Computed values

[DFT-PBEsol] ordered GaP0.4As0.6 [Imm2], (100) face, 7.9 Å thick film: calculated band gap = 1.00 eV [experimental value: bulk GaP0.4As0.6 (alloy, F-43m): band gap = 1.91 eV (300 K)]
[DFT-HSE06] ScZnAlO4 [R3m]: calculated band gap = 5.08 eV
[DFT-HSE06] tetragonal SrTiO3 [I4/mcm]: calculated band gap = 3.33 eV [experimental value: band gap = 3.2 eV (single crystal, 4.2 K, spectroscopic ellipsometry)]
[HSE06@PBE] Ta2O5 [Pmmn], (010) face, 19.5 Å thick film: calculated band gap = 2.90 eV [experimental value: bulk Ta2O5 (phase not stated): band gap = 4.1 eV (approximate value)]
[DFT-PBEsol] SnGeSi [C2/m], (100) surface, 12.4 Å film, hydrogen-capped: calculated band gap = 0.29 eV
[DFT-PBEsol] ordered BaTe0.5S0.5 [P4/mmm]: calculated band gap = 1.58 eV
[DFT-PBEsol] monoclinic HfO2, (010) face, 10.3 Å thick film: calculated band gap = 1.88 eV [experimental value: bulk HfO2 (monoclinic, P21/c): band gap = 6.0 eV (approximate)]
[HSE06@PBE] Cs2SnBr2I4 [Imm2], (110) face, 20.6 Å thick film: calculated band gap = 1.40 eV [experimental value: Cs2SnBr2I4 (alloy, Fm-3m): optical gap = 1.4 eV (film, UV-vis-NIR absorption edge)]